Simulation summary

* CoTiZr [Imma]: the RPA on the volume (on r2SCAN's orbitals) volume in the random-phase approximation 16.32 Å^3/atom
* Na2SiTeO6 [R3]: the RPA on the volume (on PBEsol's orbitals) volume in the random-phase approximation 11.44 Å^3/atom
* K2GeO6H6 [R-3]: the RPA on the volume (on r2SCAN's orbitals) volume in the random-phase approximation 9.75 Å^3/atom
* Ga2K2Sb2O7 [P-3m1]: the RPA on the volume (on r2SCAN's orbitals) volume in the random-phase approximation 18.00 Å^3/atom
* Sr2P4O12·6H2O [P-1]: the RPA on the volume (on r2SCAN's orbitals) volume in the random-phase approximation 10.51 Å^3/atom; vs experiment: volume = 10.60 Å³/atom (diffraction)
* ThTe [Pm-3m]: the RPA on the volume (on r2SCAN's orbitals) volume in the random-phase approximation 28.26 Å^3/atom; vs experiment: volume = 28.27 Å³/atom (diffraction)
* Th2C2Sb [C2/m]: the RPA on the volume (on r2SCAN's orbitals) volume in the random-phase approximation 21.62 Å^3/atom
* ZrLi2N2 [P-3m1]: the RPA on the volume (on r2SCAN's orbitals) volume in the random-phase approximation 10.06 Å^3/atom
* PtTe5 [P2/m]: the RPA on the volume (on r2SCAN's orbitals) volume in the random-phase approximation 29.34 Å^3/atom
* Ni5B2 [C2/c]: the RPA on the volume (on r2SCAN's orbitals) volume in the random-phase approximation 9.34 Å^3/atom
* Na8Si7O18 [R-3m]: the RPA on the volume (on PBEsol's orbitals) volume in the random-phase approximation 11.23 Å^3/atom
* CsLiSO3·2H2O [Cm]: the RPA on the volume (on r2SCAN's orbitals) volume in the random-phase approximation 12.62 Å^3/atom; vs experiment: volume = 12.84 Å³/atom (diffraction)
* Na3OCl [Pm-3m]: the RPA on the volume (on PBEsol's orbitals) volume in the random-phase approximation 17.93 Å^3/atom; vs experiment: volume = 18.18 Å³/atom (diffraction)
* Li4Ge3 [C2/m]: the RPA on the volume (on r2SCAN's orbitals) volume in the random-phase approximation 16.89 Å^3/atom
* Si(PO4)(OH) [P21/c]: the RPA on the volume (on r2SCAN's orbitals) volume in the random-phase approximation 8.81 Å^3/atom
* SrO2H2 [Pnma]: the RPA on the volume (on r2SCAN's orbitals) volume in the random-phase approximation 11.63 Å^3/atom
* cubic perovskite CoSrO3: the RPA on the volume (on r2SCAN's orbitals) volume in the random-phase approximation 11.13 Å^3/atom; vs experiment: volume = 11.23 Å³/atom (diffraction)
* Li2KAs [Pmmn]: the RPA on the volume (on r2SCAN's orbitals) volume in the random-phase approximation 23.07 Å^3/atom
* LiCsCl2 [P4/nmm]: the RPA on the volume (on r2SCAN's orbitals) volume in the random-phase approximation 27.66 Å^3/atom
* monoclinic YO2H: the RPA on the volume (on r2SCAN's orbitals) volume in the random-phase approximation 11.01 Å^3/atom
* PbLa2Te [P4/mmm]: the RPA on the volume (on r2SCAN's orbitals) volume in the random-phase approximation 34.33 Å^3/atom
* BaMgO2 [P3121]: the RPA on the volume (on r2SCAN's orbitals) volume in the random-phase approximation 16.97 Å^3/atom
* GaAuO2 [P6_3/mmc]: the RPA on the volume (on r2SCAN's orbitals) volume in the random-phase approximation 12.04 Å^3/atom
* TiLi8O6 [P6_3cm]: the RPA on the volume (on r2SCAN's orbitals) volume in the random-phase approximation 9.46 Å^3/atom
* NaAsS2 [P2_1/c]: the RPA on the volume (on PBEsol's orbitals) volume in the random-phase approximation 23.04 Å^3/atom; vs experiment: volume = 23.13 Å³/atom (diffraction)
* Na3ScB2O6 [P2_1/c]: the RPA on the volume (on PBEsol's orbitals) volume in the random-phase approximation 11.10 Å^3/atom; vs experiment: volume = 11.13 Å³/atom (153 K, diffraction)
* normal spinel In2MgS4: the RPA on the volume (on r2SCAN's orbitals) volume in the random-phase approximation 22.10 Å^3/atom; vs experiment: volume = 21.80 Å³/atom (diffraction)
* V3GaC2 [P63/mmc]: the RPA on the volume (on r2SCAN's orbitals) volume in the random-phase approximation 10.95 Å^3/atom
* Zr2MgH6 [R-3m]: the RPA on the volume (on r2SCAN's orbitals) volume in the random-phase approximation 8.84 Å^3/atom
* BeTa3B3 [Imm2]: the RPA on the volume (on r2SCAN's orbitals) volume in the random-phase approximation 10.56 Å^3/atom
* Al2Sr2SiO7 [P2_1]: the RPA on the volume (on r2SCAN's orbitals) volume in the random-phase approximation 13.53 Å^3/atom
* Sr3Au8 [Immm]: the RPA on the volume (on r2SCAN's orbitals) volume in the random-phase approximation 23.78 Å^3/atom